First-principles data

formula & symmetry & system & expt. & theory & calculated band gap E$_g$ [eV] \\
\hline
R-Nb$_2$O$_5$ & - & +2% biaxial strain parallel to (010), zero out-of-plane strain & unstrained Nb2O5 (orthorhombic T-phase, Pbam): band gap 3.42 eV (powder, UV-vis spectroscopy) & PBEsol & 2.3 \\
epsilon1-Cu$_3$Ge & - & biaxial ε$_∥$ = +1%, (001) plane & - & PBEsol & 0.0 \\
Co$_7$Cr$_3$ & #12 & - & - & HSE06 & 0.0 \\
Ge$_2$PdPtTa$_2$ & #26 & - & - & SG4 & 0.0 \\
C52H32N6 & P-1 & - & - & optPBE-vdW & 1.4 \\
C$_2$CrMo$_3$N$_2$ & #156 & - & - & HSE06 & 0.0 \\
HfS$_3$Sr & #140 & - & - & DD-RSH-CAM & 2.1 \\
monoclinic InO$_4$Ta & - & uniaxial strain ∥ [100]: -2% & - & HSE06@PBE & 5.5 \\
Au$_4$Br$_8$Li$_3$Na & #166 & - & - & vdW-DF2 & 2.1 \\
B2 InPd & - & biaxial ε$_∥$ = +3.6%, (110) plane & unstrained InPd (B2, Pm-3m): band gap 0 eV (a metal, no gap) & PBEsol & 0.0 \\
double perovskite La$_2$LiO$_6$Ru & - & +2.4% biaxial strain parallel to (001), zero out-of-plane strain & - & PBEsol & 0.3 \\
MnPt5Zn4 & P4/mmm & - & - & HSE06 & 0.0 \\